DFT results

r2SCAN+rVV10 predicts that the point defect V_N⁰ in Zr3HfCN3 (Pm-3m) (32-atom cell, μ_i = μ_i(pure element)) (remark: doubtful: it includes the strain energy of another functional's geometry) has a defect formation energy of 4.07 eV.

AM05 gives VZr2CN2 (Imm2) (remark: doubtful: it includes the strain energy of another functional's geometry) a formation energy of -1.40 eV/atom.

PBEsol gives a (100)-oriented surface of MoZr2N3 (C2/m) (5.7-Å-thick slab) a specific surface energy of 2.43 J/m^2.

LDA predicts that a (010)-oriented surface of Pb3S2Te (C2/c) (6.5-Å-thick slab) (remark: doubtful: it includes the strain energy of another functional's geometry) has a specific surface energy of 0.59 J/m^2.

revTPSS predicts that the point defect S_Br in LiBrF4 (I-4) (with 25% sulfur) has a total spin magnetic moment of the cell of 1 μB and a max. atomic spin moment m_s of 0.416 μB.

PBEsol gives a film with its surfaces parallel to the (001) planes of In2Se (~9 Å thick, outermost In replaced by Li) an electronic density of states near the Fermi level (within about 0.2 eV) of 0.116 states/eV per atom.

MVS gives Ti substituting for Ba in scheelite-type BaWO4 (I41/a) (1 in 4) a total spin magnetic moment of the cell of 1.993 μB and a max. atomic spin moment m_s of 1.064 μB.

SOGGA11 gives kagome-staircase V2Ni3O8 a max. atomic spin moment m_s of 1.528 μB. As measured, it has an ordered moment of 2.28 μB (single crystal, for Ni, 0.1 K, single-crystal neutron diffraction).

PET-OMAD-S (machine-learned potential) predicts that TaSn2 (Fddd) has an average volume per atom of 21.8 A^3/atom. When it is measured, the volume is 22.04 Å³/atom (diffraction).

PBEsol+SOC predicts that Zn substituting for Al (site 1 of 4) in Co3Cu4Al7 (P4/mmm) (14.3% Zn) has an electronic density of states near the Fermi level (within about 0.4 eV) of 0.373 states/eV per atom, a total spin magnetic moment of the cell of 0.455 μB, a max. atomic spin moment m_s of 0.478 μB and a maximum absolute m_orb over all atomic sites of 0.021 μB.

HISS predicts that the point defect Mo_V in W2VGeSi5 (I4mm) (1 of 4 replaced) has an electronic density of states near the Fermi level (within about 0.4 eV) of 0.183 states/eV per atom.

r2SCAN+D3(BJ) predicts that the point defect Sn_Ga in GaAgP2Se6 (P-31c) (1 of 4 replaced) has a cell length a of 6.409 Å, a cell length c of 13.32 Å, a mean dopant–neighbour distance over the 6 closest atoms of 2.839 Å and a per-atom volume change ΔV/V_0 of 1.083 %.